Computed values

At the optB88-vdW level, Tl2SnMg2Te4 in C2/m, monoclinic shows an electron band mass of 0.19 mₑ.
According to HSE06, Y4RuAg3 in P4/mmm has a calculated bandgap energy of 0.00 eV.
According to LDA, hcp Fe (+1.5% biaxial strain in the (11-20) plane, other dimensions held) has a lowest optical-branch frequency at the BZ center (negative for an imaginary mode) of 241.9 1/cm.
At the PET-OMAD-S (machine-learned potential) level, K2PtCl4 in P4/mmm shows an elastic tensor component C44 of 8.09 GPa, a Poisson's ratio νH in the Hill approximation of 0.237, a vL (polycrystal) of 2.702 km s⁻¹, a polycrystalline transverse sound velocity of 1.587 km s⁻¹ and a Debye temperature from elastic constants of 171.4 K.
At the optB86b-vdW level, InGa5P5As in P3m1, trigonal (remark: doubtful: it includes the strain energy of another functional's geometry) shows a formation energy per atom of -0.34 eV per atom.
At the r²SCAN-L level, Li2HfF6 in P-31m shows a formation energy per atom of -3.60 eV per atom.
According to PBEsol+SOC, ZrSi2C3 in Imm2 has a calculated Eg (direct) of 0.324 eV.
At the PBEsol level, PtGaGe in F-43m, cubic shows a K0 of 131 GPa.
According to vdW-DF2, Sr2RhAl in R3m, rhombohedral has a formation energy per atom of -0.60 eV per atom.
At the PBEsol level, CdHg2ZnS4 in Cm, monoclinic shows a calculated Eg (direct) of 0.304 eV.
At the PBEsol level, MnSnF6 in Fm-3m, cubic (remark: not the ground state) shows a formation energy per atom of -2.42 eV per atom.
According to r2SCAN, ScInN2 in R-3m, rhombohedral (-0.75% biaxial strain in the (0001) plane) has a calculated bandgap energy of 1.37 eV.
According to GW (G0W0 from HSE06), α-cristobalite SiO2 in P41212 has a calculated bandgap energy of 9.17 eV. Experimentally, SiO2 (phase not stated) has a band gap of 9.0 eV (300 K).
At the PBEsol level, MgSiO3 post-perovskite in Cmcm (remark: without LO-TO splitting) shows an ω_max(Γ) of 806 1/cm. As measured, MgSiO3 (R-3) has a highest zone-centre phonon of 802 cm⁻¹ (powder, 293 K, Raman spectroscopy).
At the SevenNet-0 (machine-learned potential) level, CsRbAu2O4 in Amm2, orthorhombic (at 3 GPa) (remark: without LO-TO splitting) shows an ω_max(Γ) of 556 1/cm.
According to SG4, Nb2VRh in P4/mmm (+4.5% biaxial strain in the (001) plane, other dimensions held) has a density of states within about 0.2 eV of the Fermi energy of 0.985 states/eV per atom, an average Fermi velocity of 2.902 10⁵ m/s, an E_strained − E_unstrained of 83.11 meV/atom and a mean in-plane stress (negative in compression) of 17.64 GPa.